{"compound": "ferric oxyhydroxide (FeO2H)", "space_group": "Pnnm, no. 58", "method": "r2SCAN", "maximum altermagnetic spin splitting [eV]": 0.47, "average altermagnetic spin splitting [eV]": 0.109, "E(lowest non-altermagnetic order) − E(lowest altermagnetic order) [meV per magnetic atom]": 49.7}
{"compound": "Ti2CrNaO6", "space_group": "C2/m, no. 12", "method": "r2SCAN+rVV10", "remark": "the magnetic order is undecided", "site magnetic moment (max.) [Bohr magnetons]": 2.36, "saturation magnetisation μ_0M_s [T]": 0.28, "FM stabilisation energy against the most favourable competing order [meV per magnetic atom]": 0.0}
{"compound": "CoCs2O3", "space_group": "I212121, no. 24", "method": "r2SCAN+U", "net magnetic moment μ [μB/atom]": 0.0}
{"compound": "La2TiVO6", "space_group": "R-3", "method": "HSE06", "calculated bandgap [eV]": 1.8}
{"compound": "EuLa3O4Se2", "space_group": "Pm, no. 6", "method": "r2SCAN", "remark": "the magnetic order is undecided", "net magnetic moment μ [μB/atom]": 0.6}
{"compound": "indium(I) bromide (InBr)", "space_group": "Cmcm, no. 63", "method": "HSEsol", "calculated direct gap Eg^dir [eV]": 1.58, "crystal density [g/cc]": 5.22, "experiment": "smallest direct gap = 2.33 eV (2 K, polarised reflection), density = 4.96 g/cm³ (orthorhombic)"}
{"compound": "VEuO3", "space_group": "Pm-3m, no. 221", "method": "PBE", "site magnetic moment (max.) [Bohr magnetons]": 6.57, "saturation magnetisation μ_0M_s [T]": 1.35, "unsigned degree of spin polarisation at EF [%]": 61, "FM stabilisation energy against the most favourable competing order [meV per magnetic atom]": -3}
{"compound": "RhCo3N", "space_group": "Pm-3m, no. 221", "method": "PBE", "formation enthalpy [eV per atom]": 0.1}